How well do first-principles methods describe heazlewoodite-type Ni3Se2?

Density: calculated: DFT (r2SCAN) 7.463 g/cm³; DFT-PBE 7.24 g/cm³; DFT-PBEsol 7.633 g/cm³; r2SCAN+rVV10 7.57 g/cm³ | measured: 7.287 g/cm³ (rhombohedral, X-ray density); 7.2 g/cm³ (rhombohedral, pycnometer)
Lattice constant a: calculated: DFT (r2SCAN) 5.978 Å; DFT-PBE 6.044 Å; DFT-PBEsol 5.942 Å | measured: 6.015 Å (diffraction)
Lattice constant c: calculated: DFT-PBEsol 7.126 Å; DFT (r2SCAN) 7.203 Å; DFT-PBE 7.266 Å | measured: 7.249 Å (α, heazlewoodite type, X-ray diffraction); 7.286 Å (diffraction)
Formation energy: calculated: DFT-PBE -0.263 eV/atom; the RPA on formation and cohesion (on r2SCAN's orbitals) -0.28 eV/atom; N12 -0.328 eV/atom; DFT-PBEsol -0.305 eV/atom; MACE-MPA-0 (machine-learned potential) -0.254 eV/atom; PET-OMat-S (machine-learned potential) -0.255 eV/atom; WC -0.157 eV/atom; DFT (r2SCAN) -0.289 eV/atom; r2SCAN+rVV10 -0.295 eV/atom; DFT (LDA) -0.322 eV/atom | measured: -179.5 kJ/mol, or -0.3721 eV/atom (formation enthalpy, 298.15 K, direct reaction calorimetry)
Volume: calculated: CHGNet 0.3.0 (machine-learned potential) 15.21 Å³/atom; PET-OMat-S (machine-learned potential) 15.2 Å³/atom; r2SCAN+rVV10 14.66 Å³/atom; DFT (r2SCAN) 14.86 Å³/atom; DFT-PBE 15.27 Å³/atom; WC 14.87 Å³/atom; MACE-MPA-0 (machine-learned potential) 15.21 Å³/atom; PET-OMAD-S (machine-learned potential) 14.49 Å³/atom; N12 14.52 Å³/atom; PET-MAD-S 1.6 (machine-learned potential) 14.89 Å³/atom; DFT (LDA) 14.09 Å³/atom; DFT-PBEsol 14.52 Å³/atom | measured: 15.21 Å³/atom (diffraction); 15.22 Å³/atom (diffraction)